Calculated properties

Ge₅SSe₂Te₂ [P1], 40% unlike-species pairs, Cm ordering by SevenNet-l3i5 (machine-learned potential) => volume 25.6 Å³ per atom
rock-salt gallium mononitride, (001) plane strained biaxially by -4.5% by SevenNet-0+D3(BJ) (machine-learned potential) => volume 9.3 Å³ per atom [experimental value: unstrained GaN (P63mc): volume 11.52 Å³/atom (diffraction)]
LiZnAuSn [F4̄3m] by LDA => volume 16.6 Å³ per atom
ordered Sn₀.₂₅Ge₀.₇₅O₂ [Pmmm], (001) plane strained biaxially by +1.5% by rigid-ion Morse (force field) => volume 10.3 Å³ per atom
Ir₂NiAgAl₄ [Cmmm] by PBEsol => volume 13.6 Å³ per atom
Pt2VSi [P21/m] by PBE => volume 15.0 Å³ per atom
Na₂SrGeS₄ [I4̄2m] by r2SCAN => volume 24.0 Å³ per atom [experimental value: Na2SrGeS4 (R3c): volume 23.15 Å³/atom (296 K, diffraction)]
Li3AgCl3Br [I4mm] by PBE => volume 20.4 Å³ per atom